{"formula": "B11 TiAg", "sg": "P4/nmm", "case": "+1.6% biaxial strain in the (110) plane", "xc": "MACE-MPA-0 (machine-learned potential)", "E(ε) − E(0) [meV/atom]": 2.044, "⟨σ∥⟩ (tension positive) [GPa]": 1.072}
{"formula": "In4SeS3", "sg": "P3m1", "xc": "PET-OMAD-S+D3(BJ) (machine-learned potential)", "isotropic shear modulus μ (Hill approximation) [GPa]": 18.31, "E_Hill [GPa]": 47.40, "elastic stiffness constant C11 [GPa]": 76.35, "elastic stiffness constant C12 [GPa]": 30.63, "elastic stiffness constant C13 [GPa]": 19.73, "elastic stiffness constant C33 [GPa]": 58.36}
{"formula": "AlBNAs", "sg": "P-6m2", "xc": "r2SCAN+D3(BJ)", "volume [A^3/atom]": 15.7}
{"formula": "Fe2PCl", "sg": "P4mm", "case": "-1% uniaxial strain along [110]", "xc": "rev-vdW-DF2", "net magnetization [μB/atom]": 1.06}
{"formula": "ordered GaP₀.₇₅As₀.₂₅", "sg": "P3m1", "xc": "rSCAN", "computed minimum vertical band gap [eV]": 1.280}
{"formula": "TiSiN₂O", "sg": "Cc", "case": "(001)-plane biaxial strain: +1.2%", "xc": "DFT-LDA", "E(ε) − E(0) [meV/atom]": 2.452, "⟨σ∥⟩ (tension positive) [GPa]": 2.418}
{"formula": "H2ZnO2", "case": "sheet, +0.5% biaxial strain in its plane", "xc": "r2SCAN meta-GGA", "remark": "without LO-TO splitting", "highest phonon wavenumber at q = 0 (without LO–TO splitting) [1/cm]": 3865}
{"formula": "Mn₂Ir₃Pt₃B₂", "sg": "P4mm", "xc": "r2SCAN meta-GGA", "volume [A^3/atom]": 14.0}
{"formula": "Ta₂O₅ (tantalum(V) oxide)", "sg": "Cmmm", "case": "(001)-plane biaxial strain: -1%", "xc": "DFT (PBEsol)", "hole effective mass (harmonic mean over directions) [m_e]": 2.134, "E(ε) − E(0) [meV/atom]": 5.675, "⟨σ∥⟩ (tension positive) [GPa]": -6.335}
{"formula": "Hf₃S₅Te", "case": "freestanding sheet", "xc": "DFT (PBE)", "E_vac − E_CBM [eV]": 4.93}
{"formula": "Co3Sn2Te2", "sg": "R-3m", "xc": "DFT (PBEsol)", "ΔEf [eV atom⁻¹]": -0.02}
{"formula": "KLaHf₂O₆", "sg": "P4/mmm", "case": "at 1.5 GPa", "xc": "HSE06@PBE", "computed minimum vertical band gap [eV]": 5.472}
{"formula": "HfNbCN", "sg": "P4/mmm", "xc": "rev-vdW-DF2", "ΘD (elastic) [K]": 606.3}
{"formula": "Pb2ZrTiO6", "sg": "I4mm", "case": "+2.4% uniaxial strain along [001]", "xc": "DFT (PBEsol)", "volume [A^3/atom]": 13.5}
{"formula": "breithauptite (nickel monoantimonide)", "sg": "P6₃/mmc", "case": "(0001)-plane biaxial strain: +2%", "xc": "PET-MAD-S 1.6 (machine-learned potential)", "volume [A^3/atom]": 17.5, "lab value": "unstrained NiSb (P63/mmc): volume 17.22 Å³/atom (diffraction)"}
{"formula": "Sc4AlN5", "sg": "R-3m", "case": "-1% uniaxial strain along [11-20]", "xc": "PET-OMat-S (machine-learned potential)", "E(ε) − E(0) [meV/atom]": 1.176, "σ_uniaxial (tensile > 0) [GPa]": -3.510}
{"formula": "Li₂HfO₃ (lithium metahafnate)", "sg": "C2/m", "case": "(001)-plane biaxial strain: +2%", "xc": "DFT-LDA", "maximum first-shell bond length around oxygen [angstrom]": 2.160, "lattice strain perpendicular to the (001) planes [%]": -0.675}
{"formula": "La3TiAl2O9", "sg": "P4/mmm", "case": "+2% uniaxial strain along [110]", "xc": "PET-OMat-S (machine-learned potential)", "volume [A^3/atom]": 11.6}
{"formula": "ordered LiCaSb₀.₅As₀.₅", "sg": "Pmm2", "xc": "DFT (PBE)", "lattice constant a [angstrom]": 4.192, "unit-cell edge length b [angstrom]": 4.442, "unit cell dimension c [angstrom]": 7.692, "density [g/cm3]": 3.371, "average nearest-neighbor distance [angstrom]": 2.749, "shortest Ca nearest-neighbour distance [angstrom]": 3.185}
{"formula": "ordered Sc₀.₅Al₀.₅N", "sg": "P3m1", "case": "uniaxial strain ∥ [11-20]: +1.2%", "xc": "HSE06 hybrid DFT", "computed minimum vertical band gap [eV]": 4.501}
{"formula": "ScZn2SbO6", "sg": "Fm-3m", "xc": "MACE-MPA-0 (machine-learned potential)", "lowest zone-centre optic mode frequency (negative when imaginary) [1/cm]": -327.0}
{"formula": "CuHgSBr", "sg": "Pmma", "case": "(100)-plane biaxial strain: +3%, cell clamped out of plane", "xc": "DFT (PBE)", "average nearest-neighbor distance [angstrom]": 2.442, "shortest Cu nearest-neighbour distance [angstrom]": 2.333, "maximum first-shell bond length around copper [angstrom]": 2.759}
{"formula": "NbAsI", "sg": "Cm", "xc": "PET-OMat-S (machine-learned potential)", "ΔEf [eV atom⁻¹]": -0.22}
{"formula": "ordered CuSn₀.₅Ge₀.₅O₃", "sg": "R3", "xc": "PBE+U", "maximum site-projected spin moment [μB]": 0.638}